Calculated properties

| Crystal | Space group | Case | Functional | Result | lab value |
|---|---|---|---|---|---|
| sodium hexafluoroaluminate | No. 139 | at 20 GPa | DD-PBE0 | calculated band-gap energy 12.25 eV | - |
| ordered chalcopyrite zinc tin phosphide | - | +1% biaxial strain in the (001) plane | B3LYP | absorption edge at α = 10 μm⁻¹ 2.747 eV; reflectivity at 589 nm 31.04 %; RI at 589 nm 3.506; k at 589 nm 0.178; RI at 193 nm 1.950; k at 193 nm 2.847 | - |
| Lu<sub>3</sub>ScHfN<sub>4</sub> | No. 8 | +3% shear strain between [010] and [100] | DFT-r2SCAN | mean distance to the closest neighbouring atom 2.228 angstrom; minimum first-shell distance around Sc 2.182 angstrom; maximum first-shell bond length around scandium 2.429 angstrom | - |
| Zr<sub>6</sub>FeSb<sub>2</sub> | No. 189 | - | DFT-r2SCAN | unit-cell edge length a 7.816 angstrom; c lattice constant 3.614 angstrom; calculated density 7.354 g/cm³; mean distance to the closest neighbouring atom 2.818 angstrom | a = 7.756, c = 3.658 Å (polycrystal, powder X-ray diffraction) |
| Zr4AlIn | Cm | - | PET-OMat-S (machine-learned potential) | S-wave velocity of the polycrystalline material 2.772 km/s; θ<sub>D</sub>^el 330.4 K | - |
| trimanganese silicide | No. 223 | at 6 GPa | DFT-r2SCAN | DOS within ~0.2 eV of E<sub>F</sub> 0.966 states/eV per atom; spin polarization near the Fermi level 63.96 %; largest on-site spin moment 1.685 Bohr magnetons | Mn3Si (Heusler type, Fm-3m) at ambient pressure: ordered moment = 0.2 μB (for Mn, Mn II site, approximate) |
| Cd2OSe | I-42d | at 4 GPa | DFT-HSE06 | calculated smallest valence-to-conduction band gap at the same k-point 0.943 eV | - |
| Ba8Cu3Au3Zn2 | Fmm2 | Fmm2 order with 25% unlike pairs | DFT-PBEsol | volume per atom 31.9 Å3/atom | - |